DFT results

| formula | symmetry | system | functional | remark | result | expt. |
|---|---|---|---|---|---|---|
| As1 O10 P1 Sb2 | No. 5 | uniaxially strained by -0.75% along [001] | PBE | - | volume 13.4 Å^3/atom | - |
| Ag5 Au3 | No. 6 | - | SevenNet-l3i5 (machine-learned potential) | without LO-TO splitting | highest-frequency Γ mode without LO–TO splitting 149 cm-1 | - |
| Co1 Mn2 Pd1 | No. 123 | - | PBE | - | net magnetic moment μ 2.27 μB per atom | - |
| Hg1 Mg5 S1 Te5 | No. 8 | - | PBEsol | - | electron effective mass 0.15 mₑ | - |
| Zn2GaAl3O8 | R-3m | - | PBEsol | doubtful | orientationally averaged effective hole mass (harmonic average) 0.821 mₑ | - |
| Zn6SSe2Te3 | P3m1 | - | Stillinger-Weber (force field) | - | elastic tensor component C44 27.58 GPa; νH 0.322; longitudinal wave speed cL in a polycrystal 4.913 km s⁻¹; transverse wave speed cT in a polycrystalline solid 2.518 km s⁻¹; elastic-constant Debye temperature TD 286.6 K | - |
| 2H graphite (carbon) | - | - | rVV10 | - | volume 8.9 Å^3/atom | volume 8.82 Å³/atom (diffraction) |
| F4 Mg1 Zn1 | No. 65 | (001) in-plane biaxial strain of -2.25% | PBEsol | - | calculated min. direct gap 5.181 eV | - |
| Pb2ZrHfO6 | P4mm | - | GW (G0W0 from PBE) | - | calculated bandgap energy 2.71 eV | - |
| Hg1 Mg1 Te3 Zn1 | No. 156 | (0001) in-plane biaxial strain of -1.5% | PBE | - | calculated bandgap energy 0.37 eV | - |
| 21R-SiC | R3m | - | GFN1-xTB (tight binding) | - | calculated bandgap energy 2.18 eV | band gap 2.86 eV (21R, 4.2 K, indirect, exciton gap (exciton binding energy not added)) |
| B1 Si2 Ti6 | No. 189 | (0001) in-plane biaxial strain of -0.8% | PBEsol | - | DOS near EF (about ±0.2 eV) 0.665 states/eV per atom; energy relative to the unstrained structure 1.808 meV per atom; half-trace of the in-plane stress tensor (compression negative) -2.583 GPa | - |
| Hf2TiSnO8 | P2 | - | PBEsol | doubtful | orientationally averaged effective hole mass (harmonic average) 1.706 mₑ | - |
| Ge9 Sn1 | No. 44 | - | GFN1-xTB (tight binding) | - | B0 69 GPa | - |
| Al7 As3 P4 | No. 160 | ordered R3m structure with 14% unlike-atom pairs | LDA | doubtful: it includes the strain energy of another functional's geometry | ΔHf -0.55 eV atom⁻¹ | - |
| Hf1 Pt1 Se2 Te2 | No. 10 | external pressure of 1 GPa | r2SCAN+D3(BJ) | - | volume 25.8 Å^3/atom | - |
| Cd2 Se1 Te1 | No. 160 | - | revTPSS | - | calculated min. direct gap 0.440 eV | - |
| Mo1 S2 Se2 W1 | No. 156 | (0001) in-plane biaxial strain of -0.5% | GFN1-xTB (tight binding) | - | orientationally averaged effective hole mass (harmonic average) 0.681 mₑ; energy relative to the unstrained structure 0.525 meV per atom; half-trace of the in-plane stress tensor (compression negative) -0.957 GPa | - |
| Mo1 S4 W1 | No. 187 | (0001) in-plane biaxial strain of +3% | PET-OMAD-S+D3(BJ) (machine-learned potential) | - | volume 17.2 Å^3/atom | - |
| α-germanium telluride | - | - | PET-MAD-S 1.6 (machine-learned potential) | without LO-TO splitting | highest-frequency Γ mode without LO–TO splitting 149 cm-1 | highest zone-centre phonon 123 cm⁻¹ (rhombohedral, A1 mode, Raman) |
| Al4 Mo3 Ti3 | No. 38 | shear strain of +1.12% between the [001] and [100] directions | optB88-vdW | - | DOS near EF (about ±0.2 eV) 0.463 states/eV per atom; energy relative to the unstrained structure 0.694 meV per atom; τ 1.265 GPa | - |
| In1 N2 Sc1 | No. 123 | uniaxial strain ∥ [001]: +3%, transverse dimensions constant | PBE+D3(BJ)-ATM | - | calculated bandgap energy 0.33 eV | - |
| Li1 Na3 S4 | No. 156 | - | PBEsol | - | volume 20.3 Å^3/atom | - |
| Bi1 Li2 Nb1 O6 | No. 148 | (0001) in-plane biaxial strain of +1.5% | PBEsol | - | calculated bandgap energy 1.13 eV | - |